Computed values

| formula | symmetry | observed | theory | G-modulus [GPa] | elastic modulus (E) [GPa] | Poisson ratio | crystal density [g/cm³] | bulk modulus of elasticity [GPa] | Ranganathan–Ostoja-Starzewski anisotropy index |
|---|---|---|---|---|---|---|---|---|---|
| Nb6NiGa | Pm-3 | - | r2SCAN | 79.7 | 209 | 0.31 | 8.50 | 181 | 0.43 |
| orthorhombic Be1 P1 Rb1 | Pnma, No. 62 | - | r2SCAN+rVV10 | 17.1 | 43.4 | 0.27 | 2.87 | 28.7 | 3.3 |
| orthorhombic Ga1 Y2 Zn5 | Cmcm, No. 63 | - | r2SCAN | 45.0 | 115 | 0.27 | 6.45 | 83.9 | 0.55 |
| orthorhombic Cr1 V5 | Cmmm, No. 65 | - | r2SCAN | 32.2 | 90.8 | 0.41 | 6.56 | 164 | 3.2 |
| BiNiO3 | R3 | - | r2SCAN+U | 62.0 | 159 | 0.28 | 9.05 | 116 | 0.21 |
| alpha-Ga4GeO8 | - | - | r2SCAN | 82.5 | 214 | 0.30 | 5.65 | 166 | 0.65 |
| Mg2ScWO6 | P1 | - | r2SCAN+U | 86.7 | 223 | 0.29 | 5.67 | 173 | 0.05 |
| rhombohedral Bi2 Ca1 Zr1 | R-3m, No. 166 | - | r2SCAN+rVV10 | 30.6 | 77.4 | 0.27 | 7.71 | 55.3 | 1.8 |
| orthorhombic Ni3 Pt3 Sc2 | Pmmm, No. 47 | - | r2SCAN | 94.2 | 242 | 0.29 | 12.4 | 188 | 0.31 |
| ZrNbMo | Imma | - | r2SCAN | 51.9 | 141 | 0.36 | 8.09 | 169 | 0.06 |
| K2Mg(CO3)2·4H2O | P21/c | density = 2.01 g/cm³ (baylissite, measured specific gravity) | r2SCAN+rVV10 | 10.9 | 29.6 | 0.35 | 2.14 | 30.6 | 1.1 |
| YbAgSn | P-6m2 | - | r2SCAN | 37.6 | 93.8 | 0.25 | 9.30 | 58.8 | 0.21 |
| tetragonal La1 Mo4 Na5 O16 | I41/a, No. 88 | - | r2SCAN | 21.0 | 55.5 | 0.32 | 3.85 | 51.4 | 0.14 |
| tetragonal Ag1 Ga1 Te2 | P-4m2, No. 115 | Ag1 Ga1 Te2 (I-42d): bulk modulus = 41.21 GPa (powder); Ag1 Ga1 Te2 (chalcopyrite, I-42d): density = 6.05 g/cm³ (X-ray) | r2SCAN+rVV10 | 16.2 | 43.7 | 0.35 | 5.95 | 49.0 | 0.80 |
| monoclinic Hf2 Pd1 Pt1 Sn2 | Pm, No. 6 | - | r2SCAN | 68.7 | 178 | 0.29 | 11.7 | 143 | 0.14 |
| TiFe4Al | F-43m | - | r2SCAN | 91.6 | 230 | 0.25 | 6.47 | 155 | 0.16 |
| V12PtSi3 | Pmmm | - | r2SCAN | 106 | 274 | 0.29 | 7.10 | 215 | 0.04 |
| CaTiSiO5 | C2/c | density = 3.5 g/cm³ (titanite), bulk modulus = 131.4 GPa (titanite structure, A2/a, isothermal, high-pressure phase, fit to data above 3.6 GPa, K' fixed at 4, high-pressure X-ray diffraction) | r2SCAN | 75.5 | 191 | 0.27 | 3.54 | 131 | 1.3 |
| triclinic C14H11CdClN4S | P-1, No. 2 | - | r2SCAN+rVV10 | 3.7 | 10.3 | 0.38 | 1.93 | 12.5 | 8.7 |
| triclinic C28H22CuN8O6 | P-1, No. 2 | - | r2SCAN+rVV10 | 8.9 | 23.3 | 0.31 | 1.74 | 14.0 | 8.3 |
| tetragonal Al4 Co1 Ge2 Sc2 | I4/mmm, No. 139 | - | r2SCAN | 70.1 | 172 | 0.23 | 4.41 | 105 | 0.15 |
| rhombohedral CmBr2F | R3m, No. 160 | - | r2SCAN+rVV10 | 15.6 | 40.3 | 0.29 | 7.01 | 22.8 | 4.1 |
| tetragonal Ca1 La2 Sb2 | P4/mbm, No. 127 | - | r2SCAN+rVV10 | 35.5 | 87.4 | 0.23 | 5.79 | 54.0 | 0.06 |
| orthorhombic Al2 Ge1 Si1 Y2 | Amm2, No. 38 | - | r2SCAN | 65.2 | 158 | 0.21 | 4.62 | 90.6 | 0.25 |
| Ca5Sn2Bi | I4/mcm | - | r2SCAN | 27.4 | 65.5 | 0.20 | 4.22 | 35.1 | 0.27 |
| monoclinic F2 O1 Ru1 | P21/c, No. 14 | - | r2SCAN | 29.0 | 74.5 | 0.28 | 5.00 | 52.9 | 0.91 |
| triclinic C10H11CdNO8 | P-1, No. 2 | - | r2SCAN+rVV10 | 9.6 | 25.6 | 0.34 | 2.25 | 23.7 | 6.7 |
| perovskite MnTiO3 | - | bulk modulus = 227 GPa (perovskite (MnTiO3-III), single crystal, high-pressure phase, extrapolated to zero pressure, diamond-anvil single-crystal XRD); MnTiO3 (pyrophanite, R-3): density = 4.54 g/cm³ | r2SCAN+U | 104 | 268 | 0.28 | 4.84 | 205 | 0.06 |
| rhombohedral Ag3 La1 Se3 | R-3, No. 148 | - | r2SCAN+rVV10 | 19.8 | 52.3 | 0.32 | 6.75 | 48.0 | 0.31 |
| tetragonal Ag2 Sb2 Sr1 | P4/nmm, No. 129 | - | r2SCAN+rVV10 | 19.8 | 53.7 | 0.35 | 7.06 | 61.6 | 0.16 |
| cubic Pt1 Rh1 Zn2 | Fm-3m, No. 225 | - | r2SCAN | 79.5 | 211 | 0.32 | 13.1 | 200 | 0.73 |
| alpha-P3N5 | C2/c, No. 15 | P3N5 (Imm2): bulk modulus = 116 GPa (powder, synchrotron XRD in a diamond anvil cell to 32.6 GPa); P3N5 (phase not stated): density = 2.77 g/cm³ (crystal or theoretical maximum density) | r2SCAN | 92.6 | 231 | 0.25 | 2.74 | 150 | 0.93 |